Ca2ZnO3 [No. 164] by DFT (LDA) -> bulk modulus 150 GPa
Ga6TeSe2S3 [P3m1] by PET-OMat-S+D3(BJ) (machine-learned potential) -> bulk modulus 31 GPa
Sc5RuPd4 [No. 123] by SevenNet-l3i5 (machine-learned potential) -> bulk modulus 125 GPa
MnNi7 [No. 187] by PET-OMat-S (machine-learned potential) -> bulk modulus 178 GPa
Hf3Co4Al [No. 166], at the lattice parameters of Hf3Ru4Al by PET-OMat-S (machine-learned potential) -> bulk modulus 115 GPa
NaYIn2I6 [No. 146] by DFT-PBEsol -> bulk modulus 14 GPa
Cu6Ga [R-3m] by DFT (r2SCAN) -> bulk modulus 154 GPa
ScAuSn [No. 194] by PET-MAD-S 1.6 (machine-learned potential) -> bulk modulus 82 GPa
Hf2VRu [No. 123], at the lattice parameters of Hf2TaRu by DFT (r2SCAN) -> bulk modulus 124 GPa
NbGa [Pnma] by PET-OMat-S (machine-learned potential) -> bulk modulus 147 GPa
Co6PdRu [No. 25] by PET-OMat-S (machine-learned potential) -> bulk modulus 185 GPa
AlTeS [No. 14] by PET-OMAD-S (machine-learned potential) -> bulk modulus 51 GPa
Hg3Zn3S2Se4 [P3m1] by DFT (r2SCAN) -> bulk modulus 59 GPa
Ti2V4MoWC4 [Cm] by MACE-MPA-0 (machine-learned potential) -> bulk modulus 235 GPa
KGeBi [No. 186] by PET-OMat-S (machine-learned potential) -> bulk modulus 21 GPa
uranium diantimonide [No. 129] by MACE-MPA-0 (machine-learned potential) (remark: not the ground state) -> bulk modulus 76 GPa [measured: bulk modulus = 68.7 GPa (tetragonal anti-Cu2Sb type, 300 K, powder X-ray diffraction in diamond anvil cell)]
Zr2AuAl [No. 139] by MACE-MPA-0 (machine-learned potential) -> bulk modulus 114 GPa
Ti2Al2C3 [C2/m] by MACE-MPA-0 (machine-learned potential) -> bulk modulus 152 GPa
Fe3InSn2 [No. 191] by DFT-PBEsol (remark: not the ground state) -> bulk modulus 119 GPa
Pd5Ag2Sb [No. 139] by PET-OMat-S (machine-learned potential) -> bulk modulus 130 GPa
RbAuTeSe2 [No. 15], at the lattice parameters of CsAuTeSe2 by PET-OMat-S+D3(BJ) (machine-learned potential) -> bulk modulus 13 GPa
SrCoCdGa2 [No. 123] by MACE-MPA-0 (machine-learned potential) -> bulk modulus 63 GPa
MnFe2In3 [Cmmm] by PET-OMat-S (machine-learned potential) -> bulk modulus 74 GPa
InBi2 [No. 191] by r2SCAN+D3(BJ) -> bulk modulus 48 GPa